First-principles data

With vdW-DF-cx, we obtain for neutral O in an interstitial position in Mg4La2IrCu (space group Amm2) (24-atom cell) a N(E) within ~0.4 eV of EF of 0.575 states/eV per atom.
Calculations on an ordered PbSe0.5Te0.5(010) slab (space group C2/m) (4.4 Å film) with DFT (PBEsol) yield a calculated band-gap energy of 1.24 eV. Experimentally, bulk PbSe0.5Te0.5 (alloy, Fm-3m) has a band gap of 0.3 eV (300 K, optical gap).